Q: What does r2SCAN give for triclinic SnPbAuI<sub>7</sub> [P1] (remark: doubtful)?
A: The effective mass of electrons is 0.75 mₑ.

Q: What does PBEsol give for MgSeO4 [Cmcm]?
A: The formation energy per atom is -1.48 eV per atom.
Experiment gives MgSeO4 (phase not stated) a formation enthalpy of -968.51 kJ/mol (298 K).

Task: estimate the PET-OMAD-S (machine-learned potential) result for tetragonal MgAuZn<sub>2</sub>Se<sub>4</sub> [I-42m] (remark: doubtful: the cell is unstable against strain in DFT).
Answer: Hill shear modulus 14.89 GPa, Hill Young's modulus E<sub>H</sub> 41.21 GPa, elastic stiffness c11 66.32 GPa, elastic stiffness c12 49.65 GPa, elastic stiffness c13 56.99 GPa and elastic stiffness c33 84.88 GPa

Task: estimate the r2SCAN+rVV10 result for monoclinic Mg<sub>4</sub>Pt<sub>3</sub>AuGa<sub>2</sub> [C2] (remark: doubtful: it includes the strain energy of another functional's geometry).
Answer: formation energy per atom -0.73 eV per atom

Task: estimate the PET-OMat-S (machine-learned potential) result for triclinic GaAlSTeSe [P1].
Answer: polycrystalline transverse sound velocity 2.092 km/s and Θ<sub>D</sub> (elastic) 227.5 K

Task: estimate the r2SCAN result for Fe3GaSi2 [P6/mmm] (-1.6% biaxial strain in the (0001) plane).
Answer: perpendicular strain ε<sub>⊥</sub> along the (0001) normal 0.647 %

Task: estimate the PBEsol result for tetragonal ordered In<sub>0.5</sub>Ga<sub>0.5</sub>S [I4/mcm].
Answer: elastic stiffness c33 110.2 GPa, elastic stiffness c44 23.71 GPa, Hill-averaged Poisson ratio 0.232, v<sub>L</sub> (polycrystal) 3.956 km/s, polycrystalline transverse sound velocity 2.338 km/s and Θ<sub>D</sub> (elastic) 274.1 K

Task: estimate the r2SCAN result for rhombohedral Pb<sub>5</sub>Mg<sub>2</sub>S<sub>5</sub>Se<sub>2</sub> [R3m].
Answer: calculated smallest valence-to-conduction band gap at the same k-point 0.903 eV

Q: What does HSE06 give for tetragonal CuInGeS<sub>4</sub> [I-4] ((100) biaxial strain, ε = +2%)?
A: The calculated smallest valence-to-conduction band gap at the same k-point is 2.252 eV.

Task: estimate the HSE06+D3(BJ) result for 1T-PdSe<sub>2</sub> [P-3m1] (under an applied pressure of 1 GPa) (remark: without LO-TO splitting).
Answer: ω<sub>max</sub>(Γ) 252 cm-1
In the lab, PdSe2 (orthorhombic puckered pentagonal layered, Pbca) at ambient pressure shows a highest zone-centre phonon of 271.5 cm⁻¹ (300 K, Raman).

Task: estimate the PBEsol result for KNa2CuO2 [I4/mmm].
Answer: formation energy per atom -1.11 eV per atom

Q: What does HSE06 give for Pb4CdS3Se2 [I4mm] (remark: without LO-TO splitting)?
A: The ω<sub>max</sub>(Γ) is 226 cm-1.

Task: estimate the B3LYP result for monoclinic B<sub>3</sub>PAsSb [Cm].
Answer: calculated smallest valence-to-conduction band gap at the same k-point 2.417 eV

Task: estimate the PBEsol result for CaLaAsS [R3m].
Answer: Θ<sub>D</sub> (elastic) 318.2 K

Q: What does GAM give for CrFe2ScN [P4/mmm]?
A: The formation energy per atom is 0.20 eV per atom.

Q: What does EAM (force field) give for tetragonal Ta<sub>5</sub>Pt<sub>2</sub> [I4/mmm] (remark: doubtful: it relaxed to a cell whose proportions differ from the given one's by over 8%)?
A: The Hill shear modulus is 56.13 GPa, the Hill Young's modulus E<sub>H</sub> is 153.5 GPa, the elastic stiffness c11 is 238.0 GPa, the elastic stiffness c12 is 170.2 GPa, the elastic stiffness c13 is 170.8 GPa and the elastic stiffness c33 is 233.1 GPa.

Q: What does PET-OMat-S (machine-learned potential) give for rhombohedral ordered MoS<sub>1.75</sub>Te<sub>0.25</sub> [R3m]?
A: The elastic stiffness c44 is 24.42 GPa, the Hill-averaged Poisson ratio is 0.332, the v<sub>L</sub> (polycrystal) is 4.300 km/s, the polycrystalline transverse sound velocity is 2.157 km/s and the Θ<sub>D</sub> (elastic) is 267.2 K.

Task: estimate the HSE06 result for AgGaSSe [C2/m].
Answer: calculated bandgap energy 0.00 eV
When AgGaSSe (alloy, I-42d) is measured, the band gap is 2.33 eV (nanostructure, UV-vis absorption edge extrapolation).

Task: estimate the r2SCAN result for tetragonal MgNiGa [I4mm].
Answer: Θ<sub>D</sub> (elastic) 391.9 K

Task: estimate the HSE06 result for hexagonal Ti<sub>3</sub>Pt<sub>2</sub>NiGa<sub>3</sub> [P-62m] (remark: doubtful: it includes the strain energy of another functional's geometry).
Answer: formation energy per atom -0.85 eV per atom

Task: estimate the SevenNet-0 (machine-learned potential) result for chalcopyrite ZnSiAs2 [I-42d] (at 1 GPa).
Answer: volume 22.1 Å³/atom

Task: estimate the r2SCAN result for trigonal Ca<sub>3</sub>Zn<sub>3</sub>S<sub>5</sub>Se [P3m1].
Answer: formation energy per atom -1.46 eV per atom

Task: estimate the r2SCAN result for rhombohedral In<sub>2</sub>Ga<sub>2</sub>P<sub>3</sub>As [R3m].
Answer: volume 23.6 Å³/atom

Q: What does r2SCAN+rVV10 give for Ti4TaCo3 [P4/mmm] (+1.6% uniaxial strain along [110], other dimensions held)?
A: The density of electronic states g(E) within roughly 0.2 eV on either side of the Fermi level is 0.963 states/eV per atom, the E<sub>strain</sub> is 2.825 meV atom⁻¹ and the uniaxial stress σ (positive in tension) is 4.142 GPa.

Task: estimate the r2SCAN result for monoclinic MoTaNb<sub>2</sub>W<sub>4</sub> [C2/m].
Answer: formation energy per atom -0.08 eV per atom

Q: What does SevenNet-l3i5 (machine-learned potential) give for Zr6NiIn2 [P-62m]?
A: The volume is 21.8 Å³/atom.

Q: What does r2SCAN+D3(BJ) give for trigonal SnPt<sub>2</sub>Se<sub>6</sub> [P-3m1] ((0001) biaxial strain, ε = +1%) (remark: without LO-TO splitting)?
A: The ω<sub>max</sub>(Γ) is 256 cm-1.

Task: estimate the PET-MAD-S 1.6 (machine-learned potential) result for rhombohedral Pd<sub>2</sub>Zn<sub>3</sub> [R-3m].
Answer: lowest q = 0 optical phonon frequency ν<sub>opt</sub> (minus sign if imaginary) 113.5 cm-1

Task: estimate the LDA result for rhombohedral Ga<sub>7</sub>N<sub>3</sub>Sb<sub>4</sub> [R3] (remark: doubtful: it includes the strain energy of another functional's geometry).
Answer: formation energy per atom -0.17 eV per atom

Task: estimate the r2SCAN result for orthorhombic ordered HfSi<sub>0.5</sub>Ge<sub>0.5</sub> [Pmn2<sub>1</sub>].
Answer: density 10.85 g/cc, mean nearest-neighbor separation 2.623 Å, unit-cell parameter a 3.834 Å, unit cell dimension b 6.925 Å, cell length c 5.277 Å and average bond length from Ge to its 9 closest atoms 2.726 Å

Task: estimate the MACE-MPA-0 (machine-learned potential) result for orthorhombic AuIn [Pnma].
Answer: volume 22.2 Å³/atom

Q: What does HSE06 give for orthorhombic BaSnSeTe [Pmm2]?
A: The formation energy per atom is -1.19 eV per atom.